First-principles data

## Zr6C5 (P3112)
r²SCAN results
cell volume per atom: 14 Å³ per atom

## GdPdSn (Pnma, #62)
r²SCAN results
cell volume per atom: 22 Å³ per atom
measured: volume 22.08 Å³/atom (diffraction)

## C₁₃H₂₀BNO₂ (P1̄, #2)
r2SCAN+rVV10 results
cell volume per atom: 8 Å³ per atom

## TaV2Ir (P42/mmc)
r²SCAN results
cell volume per atom: 15 Å³ per atom